DFT results

## In$_{2}$ScYN$_{4}$ in R3m, No. 160, biaxially strained by +2% in the (0001) plane
MACE-MPA-0 (machine-learned potential) results
elastic strain energy: 11.14 meV/atom
mean in-plane normal stress in the tension-positive convention: 6.584 GPa

## Pt4Ni3 in R3, spins ferromagnetic
TM results
remark: doubtful: it includes the strain energy of another functional's geometry
formation energy: -0.04 eV/atom

## WHf$_{4}$N$_{4}$ in I4/m, No. 87, biaxially strained by +3.6% in the (100) plane
OFR2 results
electronic density of states near the Fermi level (within about 0.2 eV): 0.203 states/eV per atom

## Pt$_{3}$AgCa$_{2}$ in R$\bar{3}$m, No. 166
LDA results
mean atomic volume: 18.3 Å³ per atom

## SiGeO$_{4}$ in I$\bar{4}$, No. 82, shear strain of +1.8% between the [100] and [001] directions
HSE06 results
theoretical band gap: 6.82 eV

## ScAgIn2 in Fm-3m
r²SCAN results
mean atomic volume: 21.2 Å³ per atom

## Ba2Lu2S5 in Ima2
r²SCAN results
directional harmonic mean hole mass ⟨1/m$_{h}$*⟩⁻¹: 0.518 m_e

## UCoP2 in P4/nmm
PET-OMat-S (machine-learned potential) results
formation energy: -0.82 eV/atom

## Ni$_{6}$Pt$_{2}$Fe$_{6}$CoCr in Cm, No. 8
PET-OMat-S (machine-learned potential) results
minimum optical phonon frequency ω$_{min}$ at the Γ point (imaginary modes negative): 99.68 1/cm

## Zn$_{4}$Cu$_{2}$Sc$_{8}$MgLi in P2/m, No. 10
PBEsol results
mean atomic volume: 18.3 Å³ per atom

## La2ErO4Cl in P4/mmm
PBEsol results
remark: not the ground state
D$_{calc}$: 6.417 g/cc
mean nearest-neighbour (NN) spacing: 2.423 Å
a-axis length: 3.950 Å
mean bond length between the Er site and its 8 nearest neighbours: 2.387 Å

## Zr$_{2}$TiHfO$_{2}$ in P1, No. 1, P = 3 GPa
r²SCAN results
a-axis length: 5.978 Å
b-axis lattice constant: 5.981 Å
c-axis lattice parameter: 6.332 Å
D$_{calc}$: 8.308 g/cc
mean nearest-neighbour (NN) spacing: 2.226 Å
shortest Zr nearest-neighbour distance: 2.243 Å

## PtCdLa$_{2}$O$_{6}$ in R$\bar{3}$, No. 148, under uniaxial strain of -2.4% in the [1$\bar{1}$00] direction
evGW@r2SCAN results
theoretical lowest direct bandgap: 4.051 eV

## W2Mo2S2Te5Se in Cm, +3% biaxial strain in the (001) plane
r2SCAN0 results
theoretical band gap: 1.63 eV

## AuCr$_{3}$ in Cmmm, No. 65
SevenNet-0 (machine-learned potential) results
remark: not the ground state; without LO-TO splitting
highest Γ-point phonon frequency: 280 1/cm

## Cd4SnSiO8 in P3m1
r²SCAN results
directional harmonic mean hole mass ⟨1/m$_{h}$*⟩⁻¹: 1.505 m_e

## orthorhombic zinc germanium nitride in Pna2$_{1}$, No. 33, under uniaxial strain of +2% in the [001] direction, other dimensions fixed
HSE06 results
theoretical lowest direct bandgap: 3.041 eV
experiment: unstrained ZnGeN2 (orthorhombic, Pna21): band gap = 3.3 eV

## double perovskite YBa$_{2}$SbO$_{6}$, shear strain of +6.75% between the [110] and [001] directions
HSE06 results
mean nearest-neighbour (NN) spacing: 2.186 Å
shortest Y nearest-neighbour distance: 2.222 Å
longest Y bond length in the first coordination shell: 2.222 Å

## C$_{16}$H$_{22}$O$_{8}$ in P$\bar{1}$, No. 2
PET-OMat-S+D3(BJ) (machine-learned potential) results
minimum optical phonon frequency ω$_{min}$ at the Γ point (imaginary modes negative): 58.30 1/cm

## MgSr$_{4}$O$_{5}$ in I4/m, No. 87
PBEsol results
D$_{calc}$: 4.870 g/cc
mean nearest-neighbour (NN) spacing: 2.356 Å
a-axis length: 7.843 Å
c-axis lattice parameter: 5.042 Å
mean bond length between the Mg site and its 6 nearest neighbours: 2.350 Å

## Al$_{3}$N$_{2}$As in Cmc2$_{1}$, No. 36, +2.25% biaxial strain in (001), no Poisson relaxation
HSE06 results
theoretical band gap: 2.55 eV

## cubic barium disilicide
PBEsol results
mean atomic volume: 24.6 Å³ per atom
experiment: BaSi2 (P-3m1): volume = 25.20 Å³/atom (diffraction)

## CuBaSb in P6$_{3}$/mmc, No. 194, biaxially strained by +1.5% in the (10$\bar{1}$0) plane
HSE06 results
remark: doubtful: so small a gap may close between the k-points
theoretical band gap: 0.03 eV

## BaAt2 in P-3m1
rev-vdW-DF2 results
CBM effective mass: 0.24 m_e